Within RPBE, SrPbTi2O6 in P4/mmm (+2.4% biaxial strain in the (001) plane) (remark: doubtful) is found to have a harmonic mean of the directional hole effective masses of 1.721 m0. CuO in P42/mmc was studied in LDA, where its density of states within about 0.2 eV of the Fermi energy equals 0.544 states/eV per atom and its average Fermi velocity equals 3.035 10⁵ m/s. Within MACE-MPA-0 (machine-learned potential), AlNd2O6Ti in No. 123 (remark: not the ground state) is found to have a lowest optical phonon frequency at Γ (imaginary shown as negative) of 11.32 cm⁻¹. Within PBEsol, FeGeSi in Cmmm is found to have a unit cell dimension a of 4.795 Å, a b of 8.041 Å, a unit cell dimension c of 8.076 Å, a density ρ of 6.678 g/cc, an average nearest-neighbor distance of 2.432 Å and a shortest center-to-vertex distance in the Fe coordination polyhedron of 2.398 Å. Within PBE+U, KMnSe2O8 in P-1 is found to have a volume of 16.0 Å3/atom. CuAu-ordered AlInAs$_2$ (under uniaxial strain of -0.8% in the [110] direction) was studied in PET-OMAD-S (machine-learned potential), where its energy relative to the unstrained structure equals 0.266 meV per atom and its σ (uniaxial, tension positive) equals -0.403 GPa. Within CHGNet 0.3.0 (machine-learned potential), B2 HfRu is found to have a volume of 17.1 Å3/atom. Experimentally, it has a volume of 16.77 Å³/atom (diffraction). K$_3$Ta$_2$NbO$_9$ in P4/mmm, No. 123 (under biaxial strain of +2% in the (110) plane) was studied in PBEsol, where its unit cell dimension a equals 4.002 Å, its unit cell dimension c equals 12.20 Å, its density ρ equals 6.088 g/cc, its average nearest-neighbor distance equals 2.163 Å, its shortest center-to-vertex distance in the O coordination polyhedron equals 2.001 Å and its longest O–neighbour distance in the first coordination sphere equals 2.036 Å. Within PBEsol, argutite (GeO$_2$) is found to have a volume of 9.7 Å3/atom. In experiments on it, the volume is 9.20 Å³/atom (diffraction). Within PBEsol, 24R-SiC in R3m, No. 160 is found to have a calculated lowest direct bandgap of 2.708 eV. When SiC (cubic, F-43m) is measured, the smallest direct gap is 6.0 eV (300 K). Within PBE+U, BaMn$_3$Cr$_4$O$_{12}$ in Im-3, No. 204 is found to have a maximum local spin moment of 3.960 Bohr magnetons. RuCoNi$_3$Al$_5$ in Amm2, No. 38 (under uniaxial strain of +1.5% in the [010] direction) was studied in PBE, where its total magnetic moment per atom equals 0.08 μB per atom.